Computed values

crystal, space group, case, method, remark, result, experiment
marshite (cuprous iodide), -, at 2 GPa, DFT (PBE), doubtful, εs 7.6, CuI (F-43m) at ambient pressure: static permittivity = 6.5
HfVCl8, P2, -, PBE+D3(BJ), -, maximum spin magnetic moment on a single atom 1.015 μ_B, -
InBNAs, P-6m2, at 0.5 GPa, r2SCAN+D4, -, atomic volume 19.2 A^3/atom, -
rock-salt TaC, Fm-3m, -, DFT (r2SCAN), without LO-TO splitting, highest-frequency Γ mode without LO–TO splitting 534 1/cm, -
NaInClI, R3m, at 2 GPa, DFT (PBEsol), -, atomic volume 28.6 A^3/atom, -
Hf2ZrSiO8, Amm2, using the Hf2ZrTiO8 cell parameters, DFT (PBE), -, calculated Eg (direct) 3.382 eV, -
wurtzite cadmium(II) sulfide, P6_3mc, "+2.4% strain along [0001], no Poisson relaxation", HSE06@PBE, -, calculated VBM–CBM gap 2.02 eV, unstrained CdS (P63mc): band gap = 2.42 eV (bulk)
Na2Ni2CS, P4mm, biaxially strained by -1% in the (001) plane, PET-MAD-S 1.6 (machine-learned potential), doubtful: it relaxed to a cell whose proportions differ from the given one's by over 8%, atomic volume 18.0 A^3/atom, -
CsSn2Cl5, I4/mcm, biaxially strained by +1% in the (001) plane, PET-OMat-S (machine-learned potential), -, energy relative to the unstrained structure 0.464 meV/atom; average of the two in-plane principal stresses (tension taken as positive) 0.220 GPa, -
VNbCP, R3m, -, DFT (PBE), -, atomic volume 12.6 A^3/atom, -
CdHg2Te3, P3m1, -, DFT (PBE), -, incompressibility 34 GPa, -
Bi2Ga2Al2Se9, Pbam, -, MACE-MPA-0 (machine-learned potential), -, atomic volume 28.6 A^3/atom, -
NaAs, P4/mmm, -, BLYP, -, incompressibility 38 GPa, -
WMoTe4, -, "nanosheet, +2% equibiaxial in-plane strain", DFT (PBE), -, energy relative to the unstrained structure 10.48 meV/atom; mean in-plane stress (σxx + σyy)/2 (negative in compression) 2.173 N/m, -
GeSi2, P3m1, "+2% uniaxial strain along [0001], other dimensions held", DFT (PBEsol), -, harmonic mean of the directional hole effective masses 0.163 m_0; energy relative to the unstrained structure 4.482 meV/atom; tension-positive uniaxial stress 3.474 GPa, -
TaTe4, P4/mcc, -, PET-OMAD-S (machine-learned potential), without LO-TO splitting, highest-frequency Γ mode without LO–TO splitting 180 1/cm, -
Bi2FeAlO6, C2/m, at 4 GPa, PBE+U, doubtful: the result may owe much to the strain of another method's geometry, magnetic moment per atom 0.50 μB per atom, -
InS, -, "sheet, on the lattice of InSe", hybrid DFT (HSE06), -, valence band maximum below the vacuum level 6.68 eV, -
MoPt2Si3, Pmc2_1, "ε_[001] = -0.75%, uniaxial", PET-OMat-S (machine-learned potential), -, atomic volume 14.9 A^3/atom, "unstrained MoPt2Si3 (Pmc21): volume = 14.57 Å³/atom (293 K, diffraction)"
ZnMgFeH6, F-43m, -, DFT (PBEsol), -, theoretical density 4.138 g/cm^3; average nearest-neighbor distance 1.692 Å; lattice parameter a 6.243 Å; mean distance d_avg of the 12 nearest atoms from the Zn site 2.207 Å, -
LaCuNCl, R3m, at 6 GPa, PET-MAD-S 1.6 (machine-learned potential), -, atomic volume 21.2 A^3/atom, -
InGaSe2, P6_3mc, -, PBE+D3(BJ), -, calculated Eg (direct) 0.428 eV, -
collapsed tetragonal LaFe2As2, -, -, MACE-MPA-0 (machine-learned potential), -, elastic stiffness coefficient c44 45.40 GPa; VRH Poisson's ratio 0.342; aggregate compressional wave velocity VP 4.857 km s⁻¹; S-wave velocity of the polycrystalline material 2.380 km s⁻¹; Debye temperature ΘD from the average sound velocity 306.8 K, -
Pb2GeSi, C2/m, -, DFT (PBE), -, atomic volume 29.1 A^3/atom, -